Calculated properties

We ran DFT-PBE on Ti3C2Si (space group P63/mmc, #194) and found that its formation energy is -0.88 eV per atom. When LaZn (space group Pm-3m, #221) is calculated with CHGNet 0.3.0 (machine-learned potential), the volume is 26.5 Å³ per atom. When LaZn (Pm-3m) is measured, the volume is 26.37 Å³/atom (diffraction). We ran DFT (r2SCAN) on Pd4PtGe (space group P-6m2) (on the lattice of Co4PtGe) and found that its density of states within about 0.2 eV of the Fermi level is 0.511 states/eV per atom. When W5Co (space group Cmmm) is calculated with DFT-PBEsol, the volume is 15.0 Å³ per atom. When Pb4ZnS4Se (space group Cm, #8) is calculated with DFT-PBE, the formation energy is -0.59 eV per atom. We ran GW (G0W0 from PBE) on LiPSe2 (space group Cc) (+0.8% biaxial strain in the (100) plane) and found that its theoretical smallest direct gap is 1.762 eV. We ran PW91 on Mo2CoAl (space group F-43m, #216) (remark: doubtful) and found that its density of states within about 0.2 eV of the Fermi level is 0.605 states/eV per atom. We ran PET-MAD-S 1.6 (machine-learned potential) on CsKCa2Sb2 (space group Pmmm, #47) and found that its bulk modulus is 20 GPa. We ran DFT (LDA) on Lu2In3Al3 (space group Pmm2) (remark: doubtful) and found that its density of states within about 0.2 eV of the Fermi level is 0.380 states/eV per atom. We ran DFT-PBEsol on MnSe (space group P63/mmc) (remark: not the ground state) and found that its lowest optical phonon at the zone centre (negative if imaginary) is 141.4 cm⁻¹. When ThHf2O6 (space group C2/m, #12) is calculated with DFT-PBEsol, the lowest optical phonon at the zone centre (negative if imaginary) is 98.06 cm⁻¹, the mean electronic relative permittivity is 4.348 and the long-wavelength refractive index (mean over directions) is 2.085. When HfTaNb2N4 (space group P3m1, #156) is calculated with DFT-PBEsol, the density of states within about 0.2 eV of the Fermi level is 0.183 states/eV per atom. We ran DFT-PBEsol on Sn2Si3Ge5 (space group I-4m2, #119) and found that its volume is 23.9 Å³ per atom. We ran PW91 on HfTi3Si4 (space group Pmn21, #31) (biaxial ε∥ = -1%, (001) plane) and found that its energy relative to the unstrained cell is 3.164 meV/atom and its mean in-plane stress, positive in tension is -3.251 GPa. When CdLaYO4 (space group I4mm) is calculated with revPBE (remark: doubtful: it includes the strain energy of another functional's geometry), the formation energy is -2.22 eV per atom. We ran PBE+D3(BJ) on InGa3Se2S2 (space group P3m1, #156) and found that its volume is 24.2 Å³ per atom. When Ni8CO (space group P4/mmm, #123) (+3% [001] uniaxial strain) is calculated with DFT-PBEsol, the lattice constant a is 3.673 Å, the lattice constant c is 7.604 Å, the density is 8.053 g/cm³, the mean distance to the nearest neighbour is 1.985 Å, the shortest distance from C to its first shell of neighbours is 1.821 Å and the longest distance from C to its first shell of neighbours is 1.837 Å. When Ga7Te10 (space group R32) (-1% biaxial strain in the (0001) plane) is calculated with PET-MAD-S 1.6 (machine-learned potential), the energy relative to the unstrained cell is 0.960 meV/atom and the mean in-plane stress, positive in tension is -0.502 GPa. When Sr2ZrSnO6 (space group P4/m, #83) is calculated with DFT (LDA), the theoretical band gap is 3.25 eV. We ran HSEsol on an atomically thin sheet of BiSbSeTe2 (+1% equibiaxial in-plane strain) and found that its theoretical smallest direct gap is 1.388 eV. When AgHZnP2O7 (space group P-1, #2) is calculated with MACE-MPA-0 (machine-learned potential) (remark: without LO-TO splitting), the highest zone-center phonon is 2599 cm⁻¹. When Ga3Al3As2Sb4 (space group Cm, #8) is calculated with DFT-PBEsol, the theoretical smallest direct gap is 0.420 eV. When BeCd2HgSe4 (space group Pm, #6) is calculated with SCAN, the theoretical band gap is 0.74 eV. When InGa3N4 (space group P3m1, #156) (-1.6% [0001] uniaxial strain) is calculated with DFT-PBE, the lattice constant a is 3.317 Å, the lattice constant c is 21.32 Å, the density is 6.213 g/cm³, the mean distance to the nearest neighbour is 1.973 Å, the shortest distance from Ga to its first shell of neighbours is 1.932 Å and the longest distance from Ga to its first shell of neighbours is 2.007 Å. We ran DFT-PBE on W2Al2BC (space group Amm2, #38) and found that its theoretical band gap is 0.00 eV. We ran PBEsol+D3(BJ) on matlockite-type BaFI (space group P4/nmm, #129) (+1.6% [100] uniaxial strain) and found that its electron effective mass is 0.45 electron masses. We ran WC on CuInSn (space group I4mm, #107) (at 2 GPa) (remark: doubtful) and found that its density of states within about 0.2 eV of the Fermi level is 0.483 states/eV per atom and its mean Fermi velocity is 9.448 10⁵ m/s. We ran DFT-PBE on GdPt2AgZn2 (space group Imm2) and found that its longest distance from Zn to its first shell of neighbours is 3.245 Å. When SiGe7 (space group Amm2, #38) (under +1.2% shear between [100] and [010]) is calculated with GFN1-xTB (tight binding), the energy relative to the unstrained cell is 0.299 meV/atom and the shear stress is 0.333 GPa. We ran DFT (LDA) on β-Zr (space group Im-3m) and found that its bulk modulus is 101 GPa. Measurements on Zr (P63/mmc) find a bulk modulus of 89.8 GPa. We ran PBE+D3(BJ) on AgIn2Sn2 (space group I4mm) (-1.5% biaxial strain in the (001) plane) and found that its volume is 24.5 Å³ per atom. When Ga2AlSb3 (space group P3m1, #156) is calculated with DFT (LDA), the volume is 27.9 Å³ per atom.